Calculated properties

When AgHg2AlSe4 (I-42m) is calculated with r2SCAN+rVV10, the density is 6.66 g/cm³, the energy above competing phases is 17 meV/atom and the cohesive energy is 2.87 eV/atom.
We ran r2SCAN+rVV10 on Ru$_{2}$SbSc (Fm$\bar{3}$m) and found that its net magnetic moment is 0.0 μB/atom.
We ran DFT (r2SCAN) on CSc$_{5}$ (R$\bar{3}$m) and found that its elongation of the equilibrium shape is 1, its flatness of the equilibrium shape is 1.17, its mean surface energy of the equilibrium shape is 1.259 J/m², its formation energy of a 5 nm particle is -0.029 eV per atom and its sphericity of the equilibrium shape is 0.92.
When a (103)-oriented surface of Se$_{3}$SnZr (Pnma) is calculated with r2SCAN+rVV10, the surface energy is 0.3 J/m2.
When a (104)-oriented surface of Al$_{4}$FeMn$_{3}$ (P4/mmm) is calculated with DFT (r2SCAN), the surface energy is 1.6 J/m2.
We ran DFT (r2SCAN) on Al$_{8}$Co$_{2}$Mn (Cmmm) (without spin polarization) and found that its density is 3.68 g/cm³, its cohesive energy is 3.89 eV/atom and its states at Fermi level is 0.58 per eV per atom.
We ran a hybrid's calculation of manganese's light (HSE06 ΔSCF on r2SCAN+U's structure, scaled to measurement) on Ca$_{3}$GeO$_{9}$Si$_{2}$ (C2/c) and found that its energy of Mn²⁺'s emission is 2.095 eV.
When Be$_{35}$MoO$_{36}$ (P3m1) is calculated with DFT (r2SCAN), the volume is 7 Å³/atom.
When BeHg$_{3}$S$_{4}$ (I$\bar{4}$2m) is calculated with r2SCAN+rVV10, the density is 6.95 g/cm³, the energy above competing phases is 52 meV/atom and the cohesive energy is 2.74 eV/atom.
When Cu$_{2}$SSe$_{2}$Sn (Cmc2$_{1}$) is calculated with DFT (r2SCAN), the formation energy is -0.4 eV/atom.
When Ba4ZnSi3 (Pmm2) is calculated with DFT (r2SCAN), the volume is 33 Å³/atom.
We ran hybrid DFT (HSE06) on O$_{9}$SrV$_{4}$ (P4/n) and found that its computed band gap is 4.0 eV.
We ran DFT (r2SCAN) on IrLa$_{3}$Pt (R3) and found that its largest atomic moment is 0.03 μB, its magnetisation is 0.02 T and its size of the spin polarisation at Fermi level is 1 %.
We ran the study of a defect (r2SCAN, against HSE06's band edges) on interstitial Ni in Zn2SiO4 (Pbca) and found that its defect's formation energy in mid-gap, under the growth that favours it is 1.27 eV and its mid-gap cost of interstitial Ni from its element is 1.27 eV.
When a (110)-oriented surface of CoSi$_{2}$Sm (Cmcm) is calculated with DFT (r2SCAN), the adsorption energy of whole NH3 in r2SCAN is -1.06 eV.
We ran hybrid DFT (HSE06) on crednerite (CuMnO$_{2}$) and found that its computed band gap is 2.1 eV.
When the (11-1) surface of LuWO4 (P2/c) is calculated with DFT (r2SCAN), the ionization energy is 4.2 eV.
When a (001)-oriented surface of Pd$_{3}$Pt$_{4}$Ta (I4/mmm) is calculated with RPA, on RPBE's structures, the adsorption energy of H in the RPA is -0.42 eV, the adsorption energy of CO in the RPA is -1.42 eV and the adsorption energy of H less that of CO in the RPA is 1.00 eV.
We ran r2SCAN+rVV10 on GeSi$_{2}$Sn (I$\bar{4}$2d) and found that its computed least direct gap is 0.84 eV.
We ran G0W0 from r2SCAN on Ga$_{3}$InO$_{6}$ (Cm) (start: r²SCAN, carriers: both) and found that its hole mass by G0W0, in the heaviest direction is 41.74 mₑ, its assured density-of-states mass of the holes by G0W0 is 5.35 mₑ, its complexity factor of the holes by G0W0 is 4.9 and its assured complexity factor of the holes by G0W0 is 4.9.
When Co$_{2}$Ge$_{4}$Y$_{3}$ (C2/m) is calculated with DFT (r2SCAN), the surface energy of the lowest termination of the easiest face is 0.98 J/m².
We ran hybrid DFT (HSE06) on I$_{8}$Ni$_{8}$O$_{48}$Pb$_{7}$Sn (C2) and found that its density is 6.64 g/cm³ and its energy above competing phases is 13 meV/atom.
When the (011) surface of Li5ReN4 (Pmmn) is calculated with DFT (r2SCAN), the ionization energy is 4.5 eV.
When BCuSSe (Cc) is calculated with hybrid DFT (HSE06), the net magnetic moment is 0.0 μB/atom.